crystal, symmetry, system, functional, remark, result, experiment
copper zinc tin sulphide (Cu₂ZnSnS₄), "I-4, No. 82", "point defect V_Cu[0] (site 2 of 2), 32-atom host supercell", GGA-PBEsol, -, calculated maximum bandgap in the neighbourhood of the Fermi energy 0.375 eV; calculated HOMO-LUMO gap 0.000 eV, -
Mg3Cd2HgS6, Cm, "neutral Mg vacancy (site 1 of 3), 36-atom cell", optB88-vdW, "doubtful: the moment doesn't fit the electron count, so bands are partly filled on this k-mesh", calculated maximum bandgap in the neighbourhood of the Fermi energy 1.681 eV; calculated HOMO-LUMO gap 0.000 eV, -
Cd₂SeTe, "Cm, No. 8", "point defect V_Te[0] (site 2 of 2), 32-atom host supercell", mBEEF, -, calculated maximum bandgap in the neighbourhood of the Fermi energy 1.158 eV; calculated HOMO-LUMO gap 1.158 eV, -
KNaZnO₂, "C2/c, No. 15", "point defect Se_O, with 25% selenium", LDA, -, calculated maximum bandgap in the neighbourhood of the Fermi energy 1.511 eV; calculated HOMO-LUMO gap 1.511 eV, -
scheelite-type scandium orthovanadate, "I4₁/a, No. 88", "point defect Se_V, site fraction 1/8", GGA-PBEsol, -, calculated maximum bandgap in the neighbourhood of the Fermi energy 2.367 eV; calculated HOMO-LUMO gap 0.000 eV, "undoped ScVO4 (I41/amd): optical gap 3.49 eV (77 K, lowest band of the luminescence excitation spectrum)"
ScBi₂S₄Br, "C2/m, No. 12", "point defect Cl_Br, site fraction 1/6", HSE12s, "doubtful: the step to a band edge, which was taken from another method's bands, may not hold here", calculated maximum bandgap in the neighbourhood of the Fermi energy 2.814 eV; calculated HOMO-LUMO gap 2.814 eV, -
In2Se5, I4/m, "neutral In vacancy, 28-atom cell", AM05, "doubtful: the moment doesn't fit the electron count, so bands are partly filled on this k-mesh", calculated maximum bandgap in the neighbourhood of the Fermi energy 1.037 eV; calculated HOMO-LUMO gap 0.000 eV, -
Ga₄AlAs₂Sb₃, "Cm, No. 8", -, HSE, -, calculated maximum bandgap in the neighbourhood of the Fermi energy 1.048 eV; calculated HOMO-LUMO gap 1.048 eV, -
Li₂In₂STe₃, "C2, No. 5", "point defect V_Te[0] (site 2 of 2), 32-atom host supercell", HSE, -, calculated maximum bandgap in the neighbourhood of the Fermi energy 1.927 eV; calculated HOMO-LUMO gap 1.927 eV, -
Ag2TeS3, Cc, "Cd substituting for Ag (site 1 of 2), 1 in 12", GGA-PBEsol, doubtful: it relaxed to a cell whose proportions differ from the given one's by over 8%, calculated maximum bandgap in the neighbourhood of the Fermi energy 0.206 eV; calculated HOMO-LUMO gap 0.000 eV, -
In₃Ga₂Al₂As₇, "P1, No. 1", "point defect In_Ga[0] (site 2 of 2), 28-atom host supercell", LDA, -, calculated maximum bandgap in the neighbourhood of the Fermi energy 0.333 eV; calculated HOMO-LUMO gap 0.333 eV, -
yttrium indate (YInO₃), "P6₃cm, No. 185", "point defect Ni_In, site fraction 1/6", r2SCAN0, "doubtful: the moment doesn't fit the electron count, so bands are partly filled on this k-mesh", calculated maximum bandgap in the neighbourhood of the Fermi energy 2.391 eV; calculated HOMO-LUMO gap 0.000 eV; net magnetic moment of the simulation cell (spin only) 1.5 Bohr magnetons; maximum site-projected spin moment 1.570 Bohr magnetons, "undoped YInO3 (P63cm): band gap 3.8 eV (powder, diffuse reflectance edge)"
monoclinic disilver carbonate, -, "point defect P_C, with 25% phosphorus", r2SCAN-L, -, calculated maximum bandgap in the neighbourhood of the Fermi energy 0.238 eV; calculated HOMO-LUMO gap 0.000 eV, "undoped Ag2CO3 (monoclinic, P21/m): band gap 2.5 eV"
Mg₆CdZnO₈, "C2/m, No. 12", "point defect N_O (site 3 of 4), with 6.25% nitrogen", GGA-PBEsol, -, calculated maximum bandgap in the neighbourhood of the Fermi energy 1.911 eV; calculated HOMO-LUMO gap 0.000 eV, -
Cd₂SnSe₄, "I-42m, No. 121", -, HSEsol, -, calculated maximum bandgap in the neighbourhood of the Fermi energy 1.939 eV; calculated HOMO-LUMO gap 1.939 eV, -
tetragonal barium molybdate(VI), -, "point defect Ga_Mo, with 25% gallium", v2-sregTM, -, calculated maximum bandgap in the neighbourhood of the Fermi energy 3.077 eV; calculated HOMO-LUMO gap 0.217 eV, "undoped BaMoO4 (scheelite, I41/a): optical gap 4.47 eV (powder, ball-milled 30 min at 850 rpm, crystallite size 27 nm, UV-Vis absorption)"